crystal & symmetry & system & theory & result & lab value \\
\hline
MgSnS2 & P4/mmm & - & PET-OMat-S (machine-learned potential) & lowest q = 0 optical phonon frequency ν$_{opt}$ (minus sign if imaginary) 54.38 cm-1 & - \\
HfTaTi$_{2}$Si$_{4}$ & Pmmm & - & PET-OMAD-S (machine-learned potential) & lowest q = 0 optical phonon frequency ν$_{opt}$ (minus sign if imaginary) -46.78 cm-1 & - \\
perovskite potassium magnesium fluoride & - & - & DFT (PBEsol) & lowest q = 0 optical phonon frequency ν$_{opt}$ (minus sign if imaginary) 142.4 cm-1; ⟨ε$_{∞}$⟩ 2.119; n$_{avg}$ (long-wavelength limit, mean over directions) 1.456; Δn (n$_{e}$ − n$_{o}$) 0.000 & electronic permittivity 1.85 (single crystal, infrared reflectivity at room temperature), refractive index 1.404 (at 632.8 nm) \\
HfZrNi$_{2}$Si$_{4}$ & Pm & - & PET-OMat-S (machine-learned potential) & lowest q = 0 optical phonon frequency ν$_{opt}$ (minus sign if imaginary) 91.52 cm-1 & - \\
palladium(II) bromide & C2/c & - & PBE+D3(BJ) & lowest q = 0 optical phonon frequency ν$_{opt}$ (minus sign if imaginary) 30.10 cm-1 & - \\
In$_{2}$SeS & - & isolated sheet, in-plane ε$_{xx}$ = ε$_{yy}$ = -1.2% & PET-OMat-S (machine-learned potential) & lowest q = 0 optical phonon frequency ν$_{opt}$ (minus sign if imaginary) 28.11 cm-1 & - \\
Ta$_{6}$FeNi & Pm-3 & - & SevenNet-l3i5 (machine-learned potential) & lowest q = 0 optical phonon frequency ν$_{opt}$ (minus sign if imaginary) 85.19 cm-1 & - \\
SnS & - & sheet & PET-OMat-S (machine-learned potential) & lowest q = 0 optical phonon frequency ν$_{opt}$ (minus sign if imaginary) 52.20 cm-1 & - \\
GaAl$_{2}$Sb$_{3}$ & P3m1 & at 4 GPa & PET-OMat-S (machine-learned potential) & lowest q = 0 optical phonon frequency ν$_{opt}$ (minus sign if imaginary) 38.28 cm-1 & - \\
tungsten disulfide & - & isolated sheet & GFN1-xTB (tight binding) & lowest q = 0 optical phonon frequency ν$_{opt}$ (minus sign if imaginary) 308.4 cm-1 & - \\
MgSb2O6 & P42/mnm & - & DFT (PBEsol) & lowest q = 0 optical phonon frequency ν$_{opt}$ (minus sign if imaginary) 109.3 cm-1 & - \\
InGaS$_{2}$ & P-3m1 & in the InGaSe$_{2}$ lattice & PET-OMAD-S+D3(BJ) (machine-learned potential) & lowest q = 0 optical phonon frequency ν$_{opt}$ (minus sign if imaginary) 15.89 cm-1 & - \\